Simulation summary

We ran HSE06+D3 on SiH4 (I-43m) (-2.4% biaxial strain parallel to (111)) and found that its crystallographic density D_x is 0.791 g/cm3, its mean nearest-neighbor separation is 1.480 angstrom, its minimum first-shell distance around H is 1.480 angstrom and its longest H–neighbour distance in the first coordination sphere is 1.480 angstrom.
When TaS2 (R-3m) is calculated with r2SCAN+D3(BJ), the length of lattice vector a is 3.363 angstrom, the unit-cell parameter c is 35.87 angstrom, the crystallographic density D_x is 6.951 g/cm3, the mean nearest-neighbor separation is 2.465 angstrom, the minimum first-shell distance around S is 2.465 angstrom and the longest S–neighbour distance in the first coordination sphere is 2.465 angstrom. Experimentally, TaS2 (R-3m) has a = 3.335, c = 35.85 Å (6R). Experimentally, TaS2 (trigonal) has a density of 7.16 g/cm³ (powder, x-ray diffraction).
We ran PBEsol+DMFT on VTaSi2As2 (P4mm) (+3.6% equibiaxial strain in (110), other strain components zero) and found that its maximum long-time d-shell magnetic moment in the paramagnetic phase is 0.155 Bohr magnetons, its largest equal-time local magnetic moment of any d shell is 1.833 Bohr magnetons and its QP mass enhancement is 1.129.
We ran DSH on LuKO2 (P63/mmc) (at 10 GPa) and found that its calculated band gap is 7.44 eV.
When NbNaS2 (P-6m2) is calculated with vdW-DF-cx, the average volume per atom is 17.9 Å³ per atom. Experimentally, NbNaS2 (P63/mmc) has a volume of 17.81 Å³/atom (diffraction).
When As2SO2 (C2) (+1.5% biaxial strain parallel to (001)) is calculated with DFT-LDA, the reciprocal of the direction-averaged inverse hole effective mass is 1.066 m₀.
We ran HSE on CuPd3Mg4 (R-3m) and found that its ΔE_f is -0.67 eV per atom.
We ran HSE on AlNaSiO4 (I-4) and found that its calculated minimum direct band gap is 6.636 eV.
We ran r²SCAN on Ni4RhTa (F-43m) (+2% biaxial strain parallel to (111)) and found that its length of lattice vector a is 6.641 angstrom, its crystallographic density D_x is 11.77 g/cm3, its mean nearest-neighbor separation is 2.446 angstrom, its minimum first-shell distance around Ta is 2.723 angstrom, its longest Ta–neighbour distance in the first coordination sphere is 2.905 angstrom and its relative change in the (111) interplanar spacing is -1.604 %.
We ran r²SCAN on Ga2AlAg3S6 (P31c) and found that its average volume per atom is 18.7 Å³ per atom.
When Ca2ScBiO6 (R-3) is calculated with GGA-PBEsol (remark: doubtful), the electron band mass is 0.82 m₀.
When Mg2Pb3Se2Te3 (Immm) is calculated with GGA-PBEsol, the electron band mass is 0.27 m₀.
We ran DFT-LDA on Co2MnGe (Fm-3m) (+3% biaxial strain parallel to (001)) and found that its orbital magnetic moment of the most magnetic element is 0.018 Bohr magnetons, its strain energy is 16.85 meV/atom and its ⟨σ_∥⟩ (tension positive) is 8.098 GPa.
When Tl2AsBi (I-42d) (+1.2% biaxial strain parallel to (110)) is calculated with SG4, the calculated band gap is 0.00 eV.
We ran WC on VLuPO (Pmma) (using the LuVAsO cell parameters) and found that its magnetic moment per atom is 0.00 μ_B/atom.
When ordered CaIn0.5Ga0.5N (P4mm) is calculated with AM05, the DOS within ~0.2 eV of E_F is 0.142 states/eV per atom.
When CSe2 (Pa-3) is calculated with rVV10, the reciprocal of the direction-averaged inverse hole effective mass is 1.057 m₀, the polycrystalline shear modulus in the Voigt-Reuss-Hill approximation is 3.68 GPa, the Hill Young's modulus E_H is 9.80 GPa, the stiffness matrix element C11 is 13.24 GPa and the stiffness matrix element C12 is 7.91 GPa.
When Al2HgAgO4 (P-6m2) is calculated with MACE-MPA-0 (machine-learned potential), the lowest zone-centre optic mode frequency (negative when imaginary) is 22.70 1/cm.
We ran r²SCAN on Zr3GeAs (Cmcm) and found that its crystallographic density D_x is 6.598 g/cm3, its mean nearest-neighbor separation is 2.634 angstrom, its length of lattice vector a is 3.766 angstrom, its b lattice parameter is 12.33 angstrom, its unit-cell parameter c is 9.135 angstrom and its average nearest-neighbor distance at the 6-coordinate As site is 2.637 angstrom.
We ran DFT-LDA on TaNbVWTe8 (Cm) (+3% biaxial strain in the (100) plane) and found that its calculated band gap is 0.00 eV.
When Sr2LaTaO6 (R-3) is calculated with TASK, the calculated minimum direct band gap is 5.386 eV.
When V2CrIr2CuGa2 (P-4m2) is calculated with MACE-MPA-0 (machine-learned potential), the polycrystalline shear modulus in the Voigt-Reuss-Hill approximation is 55.60 GPa, the Hill Young's modulus E_H is 151.7 GPa, the stiffness matrix element C11 is 306.4 GPa, the stiffness matrix element C12 is 81.12 GPa, the stiffness matrix element C13 is 171.8 GPa and the stiffness matrix element C33 is 211.8 GPa.
When C23H11F5O2S2 (P-1) is calculated with DD-r2SCANH, the calculated band gap is 3.00 eV.
When hexagonal Gd2O3 is calculated with r²SCAN, the maximum local spin moment is 6.752 Bohr magnetons.